Calculated properties

Crystal	Symmetry	System	Functional	Result	lab value
KPt4Ge2	P42/mnm	-	r2SCAN meta-GGA	net moment 0.00 μB per atom	-
CdSnF6	R-3	temperature: 300	Boltzmann equation in PET-OMat, on a structure that the potential relaxed and DFT didn't	share of the lattice thermal conductivity that is tunnelling between modes at 300 K by the Boltzmann equation in a learned potential 15.24 %; share of the heat-carrying phonons' scattering that is by four-phonon collisions at 300 K by the Boltzmann equation in a learned potential 27.2 %; free path beyond which half of the heat is carried at 300 K by the Boltzmann equation in a learned potential 10.9 nm; lattice thermal conductivity along a at 300 K by the Boltzmann equation in a learned potential 1.67 W/(m K); lattice thermal conductivity along b at 300 K by the Boltzmann equation in a learned potential 1.67 W/(m K); lattice thermal conductivity along c at 300 K by the Boltzmann equation in a learned potential 2.34 W/(m K)	-
wurtzite BeO	P6_3mc, no. 186	-	HSEsol	volume 6.7 Å³ per atom	volume 6.90 Å³/atom (diffraction)
ordered CuGa0.5Al0.5O2	P-3m1, no. 164	temperature: 300, bands: hse06, carriers: holes, doping: 19	strained cells' levels (r2SCAN, without spin-orbit coupling)	holes' deformation potential 2.4 eV	-
Zr2TaTe6	C2/m	-	r2SCAN meta-GGA	width of the hyperbolic range of photon energy 0.00 eV; chroma C* 8; lightness L* 63; redness a* 7; yellowness b* 4; least plasma energy over polarisations 1.33 eV	-
ZnAl2O4 spinel	Fd-3m	gap: HSE06, wavelength: 589, thickness: 500	an independent-particle absorption spectrum (r2SCAN, shifted to HSE06's gap)	theoretical height of the onset of absorption above the band gap 0.01 eV; refractive index at 589 nm 1.75; birefringence at 589 nm 0.000	refractive index 1.805 (spinel, at 589 nm)
Y3GaO6	Cmc21	-	HSE06 hybrid DFT	theoretical band gap 5.47 eV	band gap 5.49 eV (powder, UV-visible absorption)
intermetallic Sc4Pt2In5	P2/m, no. 10	(001) surface plane	r2SCAN meta-GGA	surface energy 1.13 J/m²	-